Calculated properties

InAl3P2As2 [Cmm2] was studied in HSE06, where its computed electronic band gap equals 1.98 eV.
InNbCu4 [F-43m] was studied in HSE06, where its computed electronic band gap equals 0.00 eV.
Within LAK, InAl2P2Sb [Cm] (+2.4% uniaxial strain along [100]) is found to have a computed electronic band gap of 1.53 eV.
Within HISS, HgIn4As4Se [R3m] is found to have a computed electronic band gap of 0.56 eV.
Within optB88-vdW, Li2MgGeSe3S [P1] is found to have a computed electronic band gap of 1.90 eV.
Within HSE06, NbV5Sn2 [P-4m2] is found to have a computed electronic band gap of 0.00 eV.
Within MS1, Mg2Zn2S3Se [P3m1] is found to have a computed electronic band gap of 2.81 eV.
Within HISS+SOC, Al2PSb [R3m] (at the lattice parameters of Ga2PSb) is found to have a computed electronic band gap of 0.92 eV.
HfTi3CN3 [Pm-3m] (at the lattice parameters of HfZr3CN3) was studied in PBEsol, where its computed electronic band gap equals 0.00 eV.
SnSe2O6 [P2_1/c] ((100) biaxial strain, ε = +2.4%) was studied in revTPSS, where its computed electronic band gap equals 3.56 eV.
InAlBSb3 [Pmn2_1] was studied in HSE06, where its computed electronic band gap equals 0.67 eV.
Within HSE06, Ba3La [P-6m2] is found to have a computed electronic band gap of 0.00 eV.
In3PAs2 [I4/mmm] was studied in LAK, where its computed electronic band gap equals 0.00 eV. In the lab, In3PAs2 (alloy, F-43m) shows a band gap of 0.7 eV (0 K, transmission edge and photoluminescence).
orthorhombic Bi2Se3 [Pnma] was studied in DD-r²SCANH, where its computed electronic band gap equals 1.51 eV. Experimentally, Bi2Se3 (tetradymite, R-3m) has a band gap of 0.27 eV (298 K).
Within LDA, Ta4ZrNbW2Co4 [Amm2] ((001) biaxial strain, ε = -0.75%) is found to have a computed electronic band gap of 0.00 eV.
Within HSE06, delafossite AgAlO2 [R-3m] ((0001) biaxial strain, ε = +1%) is found to have a computed electronic band gap of 2.84 eV. In experiments on unstrained AgAlO2 (3-layer polytype, R-3m), the band gap is 3.2 eV (powder, diffuse reflectance).
Within vdW-DF3-opt2, Zr2P [P4/nmm] is found to have a computed electronic band gap of 0.00 eV.
Ba4Hf3O10 [I4/mmm] (P = 4 GPa) was studied in r²SCAN+D3(BJ), where its computed electronic band gap equals 4.26 eV.
Within HSE12, Mg4SSeTe2 [P3m1] is found to have a computed electronic band gap of 2.87 eV.
Sc2InAlN4 [P4mm] was studied in HSE06, where its computed electronic band gap equals 1.28 eV.
Within DD-RSH-CAM, 2H-CuAlO2 (P = 4 GPa) is found to have a computed electronic band gap of 4.34 eV.
dehydroxylated pyrophyllite (Al2Si4O11) [P-1] was studied in HSE06+D3(BJ), where its computed electronic band gap equals 6.18 eV.
Within PBEsol+DMFT, Mg3NiO4 [Pm-3m] (uniaxially strained by -3% along [110]) is found to have a computed electronic band gap of 4.80 eV.
Within HSE06, Nb4AsP3 [Pmm2] ((001) biaxial strain, ε = -4.5%) is found to have a computed electronic band gap of 0.00 eV.